Computed values

With r2SCAN meta-GGA, we obtain for Y3PtGa3Si2 (space group P-62m) an electric field gradient (EFG) V_zz at silicon nuclei of -4.64 ×10²¹ V/m² and an EFG asymmetry parameter η at the Si site of 0.00.
With r2SCAN meta-GGA, we obtain for Tl3MnCr2S6 (space group C2/m) a mean Tl Bader volume of 26.4 Å^3, a mean Mn Bader volume of 10.3 Å^3, a mean Cr Bader volume of 10.0 Å^3 and a mean S Bader volume of 23.4 Å^3.
With r2SCAN meta-GGA, we obtain for Ag₂CaF₈Ir (space group P2/m, monoclinic) a density of electronic states at ε_F of 0.31 per eV per atom.
With r2SCAN meta-GGA, we obtain for CuGaPdTi (space group F4̄3m, cubic) a computed E_g of 0.0 eV.
Calculations on Cu₂SiSr (space group Pmmn, orthorhombic) with r2SCAN meta-GGA yield an atomic volume of 19 Å³ per atom.
Calculations on GaNaOSe (space group Pmc2₁, orthorhombic) with r2SCAN meta-GGA (remark: elastically unstable) yield a 44 component of the elastic stiffness tensor in Voigt notation of 19.9 GPa, a 55 component of the elastic stiffness tensor in Voigt notation of 14.5 GPa and a 66 component of the elastic stiffness tensor in Voigt notation of -4.9 GPa.
With r2SCAN meta-GGA, we obtain for Ag₂Ga₈Ir (space group C2/m, monoclinic) a bandgap calculated with spin–orbit coupling (SOC) of 0.00 eV.
Calculations on SiO2 (space group Ama2) with r2SCAN meta-GGA yield an atomic volume of 15 Å³ per atom. In experiments on SiO2 (P3121), the volume is 12.58 Å³/atom (diffraction).
With r2SCAN meta-GGA, we obtain for CoFe₄Si (space group P4/mmm, tetragonal) a 3d-projected local density of states at the Fermi level per eV per iron atom of 0.55, a 3d-projected local density of states at the Fermi level per eV per cobalt atom of 0.46 and a 3p-projected local density of states at the Fermi level per eV per silicon atom of 0.10.
Calculations on BrF₂N₃Sr₆ (space group P3̄m1, trigonal) with r2SCAN shifted to the HSE06 gap yield an index of refraction at 589 nm for light polarized perpendicular to the c-axis of 2.21 and a refractive index along the c axis at 589 nm of 2.23.
With r2SCAN meta-GGA, we obtain for As₃Ba₂Cu₆ (space group P6̄2m, hexagonal) an absorption cross section per particle volume (C_abs/V) for a small sphere immersed in water, 400 to 700 nm of 16 μm²/μm³ and an absorption cross section per particle volume (C_abs/V) for a small sphere immersed in water, 700 to 1350 nm of 4.1 μm²/μm³.
Calculations on La₃P₂S (space group Immm, orthorhombic) with r2SCAN+rVV10 yield a plasma frequency of 3.73 eV, a Fermi velocity v_F (rms) of 7.11 ×10⁵ m/s, a ρ·λ of 25.5 ×10⁻¹⁶ Ω m², a smallest principal plasma frequency of 3.38 eV, a max. plasma freq. of 3.93 eV and a resistivity–mean free path product along the best axis of 23.3 ×10⁻¹⁶ Ω m².
Calculations on AlCoS₇Sm₃ (space group P6₃, hexagonal) with r2SCAN shifted to the HSE06 gap yield a long-wavelength refractive index of 2.49, a high-frequency dielectric constant of 6.19, a RI at 589 nm of 2.73, a birefringence in the long-wavelength limit of 0.083, an optical birefringence at 589 nm of 0.434 and a direct optical absorption onset E_onset at 1 μm⁻¹ of 2.18 eV.
Calculations on CuLaPd₂ (space group R3̄m, rhombohedral) with r2SCAN meta-GGA yield a closest Pd–Cu contact distance of 2.59 angstrom and a closest La–Pd contact distance of 3.03 angstrom.
Calculations on C₆H₆CaCl₂N₂O (space group Pc, monoclinic) with r2SCAN+rVV10 yield a mean Bader charge on calcium atoms of 1.61 e, a mean Bader charge on carbon atoms of 0.43 e, a mean Bader charge on oxygen atoms of -1.28 e, a mean Bader charge on nitrogen atoms of -1.34 e, a mean Bader charge on hydrogen atoms of 0.23 e and a mean Bader charge on chlorine atoms of -0.80 e.
With r2SCAN meta-GGA, we obtain for Al₂Pt₄YZn (space group R3̄m, rhombohedral) a number of electrons in occupied 3p states per Al atom of 2.3 and a band center ε_3p − E_F of occupied Al states of -3.99 eV.
Calculations on Ga₂InMg₉ (space group P4/mmm, tetragonal) with r2SCAN meta-GGA yield a ΔE_f of -0.1 eV/atom.
With r2SCAN+rVV10, we obtain for Ba₂BiCa₂NSb (space group I4mm, tetragonal) a density of states at the Fermi level with spin-orbit coupling of 0.53 per eV per atom.
Calculations on AuGe₂In₃Y₃ (space group P6̄2m, hexagonal) with r2SCAN meta-GGA yield an atomic volume of 23 Å³ per atom.
With r2SCAN meta-GGA, we obtain for Ca6Pt5Au (space group Immm) a mean Bader charge on calcium atoms of 1.37 e, a mean Bader charge on platinum atoms of -1.44 e and a mean Bader charge on gold atoms of -1.07 e.
With r2SCAN meta-GGA, we obtain for La2NiHfS5 (space group Cmc21) a number of electrons in occupied 3p states per S atom of 4.6 and a band center ε_3p − E_F of occupied S states of -4.12 eV.
Calculations on CSc₄Se₃ (space group I4/mmm, tetragonal) with r2SCAN meta-GGA yield a mean Sc Bader volume of 11.0 Å^3, a mean C Bader volume of 21.4 Å^3 and a mean Se Bader volume of 28.3 Å^3.
With r2SCAN shifted to the HSE06 gap, we obtain for CeK₂O₆U (space group Fm3̄m, cubic) a direct optical absorption onset E_onset at 10 μm⁻¹ of 4.25 eV, a direct-transition absorption coefficient α(589 nm) of 0.00 per μm and an ideal solar cell efficiency η (thickness L = 0.5 μm, direct absorption) of 0.0 %.
Calculations on Cu₄Ho₃Sn₄ (space group Immm, orthorhombic) with r2SCAN meta-GGA (remark: 4f levels left out) yield a bandgap calculated with spin–orbit coupling (SOC) of 0.00 eV.
With r2SCAN meta-GGA, we obtain for CuLa₂Ru (space group P2₁/m, monoclinic) an absorptive part of the interband relative permittivity at 3 eV of 14 and an absorptive part of the interband relative permittivity at 5 eV of 6.3.
With r2SCAN meta-GGA, we obtain for AuCo₂Zr₂ (space group P4/mbm, tetragonal) a Co quadrupolar coupling magnitude of 38.9 MHz and a position of the highest-frequency peak in the cobalt NQR spectrum of 7.74 MHz.
Calculations on TiFeNiGa (space group F-43m) with r2SCAN meta-GGA yield a closest Fe–Ga contact distance of 2.53 angstrom, a closest Ti–Fe contact distance of 2.53 angstrom and a closest Ti–Ni contact distance of 2.53 angstrom.
With HSE06 hybrid DFT, we obtain for MnS₄SnZn (space group Imma, orthorhombic) a computed E_g of 0.7 eV.
With r2SCAN+U, we obtain for BaNi2In8O15 (space group Cmc21) a Ni quadrupolar coupling magnitude of 5.46 MHz and a position of the highest-frequency peak in the nickel NQR spectrum of 3.01 MHz.
With r2SCAN meta-GGA, we obtain for BaF₆In (space group P2/c, monoclinic) a mean Bader charge on barium atoms of 1.77 e, a mean Bader charge on indium atoms of 2.18 e and a mean Bader charge on fluorine atoms of -0.66 e.
With r2SCAN meta-GGA, we obtain for CuKO₈S₂ (space group P1̄, triclinic) a Cu quadrupolar coupling magnitude of 89.8 MHz, a position of the highest-frequency peak in the copper NQR spectrum of 44.9 MHz, an electric field gradient (EFG) V_zz at sulfur nuclei of -3.93 ×10²¹ V/m², an EFG asymmetry parameter η at the S site of 0.80, a S quadrupolar coupling magnitude of 6.60 MHz and a position of the highest-frequency peak in the sulfur NQR spectrum of 3.63 MHz.
With r2SCAN meta-GGA, we obtain for La2PtGa2 (space group C2/m) an unscreened intraband plasma energy of 2.75 eV, a smallest principal Drude plasma energy ħω_p of 1.88 eV, a ħω of the lowest plasmon of 12.71 eV, a plasmonic FOM (−Re ε/Im ε) at 633 nm of 0.28, an absorptance averaged over the solar spectrum in the opaque limit of 43 % and a daylight transmission at 10 nm thickness of 36 %.